DFT results

compound, symmetry, system, measured, method, cell volume per atom [Å3/atom]
TiGeO4, P2/c, -, -, PBEsol, 9.7
vanadium pentoxide, P-1, under an applied pressure of 12 GPa, V2O5 (Pmmn) at ambient pressure: volume = 12.91 Å³/atom (diffraction), HISS, 11.0
Al2Ga2InP5, I-4m2, -, -, PBEsol, 21.2
Au6Sb3TeSe2, Cm, -, -, PET-OMAD-S (machine-learned potential), 22.1
Al3CoPt2, P4/mmm, uniaxial [110] strain of +1.5%, -, PBEsol, 13.3
Ni3CoMn, Cm, -, -, r2SCAN, 11.3
Cs2NaGaH6, Fm-3m, -, -, MS-PBEl, 16.6
GaAg3Ba2, Pmm2, -, -, LDA, 27.0
MgZn3Y2Si4, Fmmm, -, -, PBEsol, 17.6
Ca2HgPb, Fm-3m, -, -, HISS+SOC, 28.7
RuRhPtAl3, Amm2, +3% biaxial strain in the (001) plane, -, PET-OMAD-S (machine-learned potential), 13.9
AlGaSrS4, P4/nbm, -, -, PET-MAD-S 1.6 (machine-learned potential), 23.5